First-principles data

With SCAN+rVV10, we obtain for ZnAuAs (P4/nmm) a theoretical Eg of 0.0 eV.

Calculations on PdCo3 (Pmmn) with DFT-PBEsol yield a theoretical Eg of 0.0 eV.

With DFT-HSE06, we obtain for CuIr3Hf2Si4 (P-4m2) a theoretical Eg of 0.0 eV.

With DFT-HSE06, we obtain for Ba3SrNi4O8 (Imm2) (+1% uniaxial strain along [001], other dimensions held) a theoretical Eg of 2.9 eV.

Calculations on beta-trilithium tantalate (under uniaxial strain of -1% in the [100] direction) with DFT-HSE06 yield a theoretical Eg of 6.2 eV. In experiments on unstrained Li3TaO4 (C2/c), the smallest direct gap is 4.85 eV (diffuse reflectance).

Calculations on 6H-SiC (P63mc) (+1.8% shear strain between [11-20] and [1-100]) with TM yield a theoretical Eg of 1.8 eV. As measured, unstrained SiC (6-layer polytype, P63mc) has a band gap of 3.02 eV (an indirect gap, less the exciton's binding energy, at 4.2 K, by photoluminescence).

With DFT-HSE06, we obtain for Y3O4At (P4/mmm) (in the unit cell of La3O4At) a theoretical Eg of 2.5 eV.

Calculations on Ni2PdLu3 (P4/mmm) (under biaxial strain of +2% in the (100) plane) with WC yield a theoretical Eg of 0.0 eV.

Calculations on BiPO4 (I41/amd) with DFT-r2SCAN yield a theoretical Eg of 5.1 eV. Measurements on BiPO4 (phase not stated) find a band gap of 3.85 eV.

Calculations on ordered Sn0.625Ge0.375O (P4mm) with HSE06@PBE yield a theoretical Eg of 0.7 eV.

With TASK, we obtain for ReW3Se7Te (P3m1) a theoretical Eg of 0.0 eV.

With DFT-HSE06, we obtain for YBi2S4Cl (C2/m) (in the unit cell of Bi2InS4Cl) a theoretical Eg of 2.5 eV.

With DFT-PBEsol, we obtain for GaCdAg6 (P4/mmm) a theoretical Eg of 0.0 eV.

With DFT-HSE06, we obtain for TiMo4SSe9 (P3m1) a theoretical Eg of 0.0 eV.

With TASK, we obtain for Hg3GeS2Se2 (Cmmm) a theoretical Eg of 0.0 eV.

With DFT-HSE06, we obtain for calcium molybdenum oxide (CaMoO4) (I4_1/a) (16 GPa) a theoretical Eg of 5.0 eV. In the lab, CaMoO4 (tetragonal scheelite, I41/a) at ambient pressure shows a band gap of 4.5 eV (single crystal, optical absorption).

With mBEEF, we obtain for YNiAl2 (Cmcm) a theoretical Eg of 0.0 eV.

Calculations on AgNCO (P21/m) (at 1.5 GPa) with HSE06+D3 yield a theoretical Eg of 4.5 eV.

Calculations on Al7P6Sb (Cm) (+1.5% uniaxial deformation along [010], cell otherwise fixed) with DFT-HSE06 yield a theoretical Eg of 1.3 eV.

Calculations on Be2ZnCd2SSe4 (Cc) (P1 order with 58% unlike pairs) with PBEsol0 yield a theoretical Eg of 3.2 eV.

Calculations on 1T-niobium(IV) sulfide with HSE06+D3(BJ) yield a theoretical Eg of 0.0 eV. Experimentally, NbS2 (phase not stated) has a band gap of 0 eV (a metal, no gap).

With HSEsol, we obtain for KFeAlH6 (P312) (on the lattice of KOsAlH6) a theoretical Eg of 3.3 eV.

Calculations on Zr2MnS4 (Fd-3m) (no spin) with HSEsol yield a theoretical Eg of 0.0 eV.

With HSE06+D3, we obtain for Sn2HfSSe5 (P3m1) (under uniaxial strain of -1.5% in the [1-100] direction) a theoretical Eg of 1.2 eV.